Computed values

| compound | space group | system | theory | remark | ΔH_f [eV atom⁻¹] | experimental value |
|---|---|---|---|---|---|---|
| La₂YScO₆ | R3 | - | DFT-PBE | - | -3.5 | - |
| Hf5ZrSi2O16 | I-4m2 | - | DFT (r2SCAN) | - | -3.6 | - |
| Ni₃Al₅ | P4/mmm | - | revPBE | doubtful: it includes the strain energy of another functional's geometry | -0.4 | - |
| BiSbSTe₂ | R3m | freestanding sheet, 1 ML | PET-OMAD-S+D3(BJ) (machine-learned potential) | - | -0.2 | - |
| W₂MoSi₄Ge₂ | C2 | - | DFT-PBEsol | doubtful: it includes the strain energy of another functional's geometry | -0.3 | - |
| B33 ZrNi | Cmcm | - | DFT-PBE | doubtful: it includes the strain energy of another functional's geometry | -0.5 | formation enthalpy -0.503 eV/atom (powder, calorimetry) |
| Cu₄SeSO₁₀ | Cm | - | MACE-MPA-0 (machine-learned potential) | - | -0.9 | - |
| HfZr2CN2 | Immm | - | DFT-PBE | - | -1.5 | - |
| PbTiCl₆ | R3 | freestanding sheet, 1 ML | DFT (LDA) | - | -1.6 | - |
| ordered Sr₀.₇₅Ca₀.₂₅ | P6₃/mmc | - | PET-OMAD-S (machine-learned potential) | - | 0.0 | - |
| HfPtSe₃Te | Pm | freestanding sheet, 1 ML | rev-vdW-DF2 | - | -0.6 | - |
| ordered Ga₀.₅Al₀.₅As | Pmn2₁ | - | DFT-PBE | - | -0.4 | - |